## YSc2GaN4 in Cmmm, -1.6% biaxial strain in the (001) plane
PET-OMat-S (machine-learned potential) results
lowest ω_opt(Γ) (< 0 if imaginary): 80.80 cm⁻¹

## TaPt8 in I4/mmm, +0.8% strain applied along the [100] axis
EAM (force field) results
strain-induced change in total energy: 0.401 meV atom⁻¹
uniaxial stress σ (positive in tension): 1.034 GPa

## Pd2LiSn in Fm-3m
r2SCAN+rVV10 results
atomic volume: 15.4 A^3/atom
experiment: volume 15.36 Å³/atom (diffraction)

## Rb2MnCl5Br in I4mm
r2SCAN results
unit-cell parameter a: 7.103 angstrom
unit-cell edge length c: 9.942 angstrom
calculated density: 3.198 g/cm3
mean nearest-neighbor separation: 2.582 angstrom

## Ba2N2Br in C2/c, -0.8% strain applied along the [100] axis
r2SCAN results
unit-cell parameter a: 15.96 angstrom
lattice parameter b: 4.396 angstrom
unit-cell edge length c: 7.243 angstrom
calculated density: 5.090 g/cm3
mean nearest-neighbor separation: 2.212 angstrom
shortest Br–X distance (X in the first shell): 3.400 angstrom

## LaYCu2 in P4/mmm
PET-OMat-S (machine-learned potential) results
remark: without LO-TO splitting
ω_max(Γ): 144 cm⁻¹

## YAl3N4 in I-42m
LDA results
atomic volume: 11.8 A^3/atom

## LiScPb2O6 in R3
HSE06 results
calculated band-gap energy: 2.27 eV

## W3Nb in Pmm2
GAM results
formation energy from the elements: 0.17 eV per atom

## CaSbNO2 in Ima2
MACE-MPA-0+D3(BJ) (machine-learned potential) results
remark: without LO-TO splitting
ω_max(Γ): 840 cm⁻¹

## PbSi5C6 in Pmm2
r2SCAN results
atomic volume: 11.4 A^3/atom

## Sb3GaN2As2 in Cmm2
N12 results
formation energy from the elements: 0.41 eV per atom